Simulation summary

Crystal & Space group & Theory & Result & experiment \\
\hline
alpha-quartz SiO2 & P3221 & HSE06 & calculated E$_g$ (direct) 8.09 eV & SiO2 (P42/mnm): optical gap = 8.75 eV (single crystal, 290 K, optical absorption threshold) \\
ordered Rb$_{0.25}$K$_{0.5}$Li$_{0.25}$Ge$_{0.5}$Si$_{0.5}$ & Pmmn & HSE06 & calculated E$_g$ (direct) 2.09 eV; calculated SOC-corrected band gap 1.96 eV & - \\
MgMoN$_2$ & R3m & HSE06 & calculated E$_g$ (direct) 2.51 eV & - \\
YSbSe4 & P21/m & r²SCAN+rVV10 & calculated E$_g$ (direct) 0.39 eV & - \\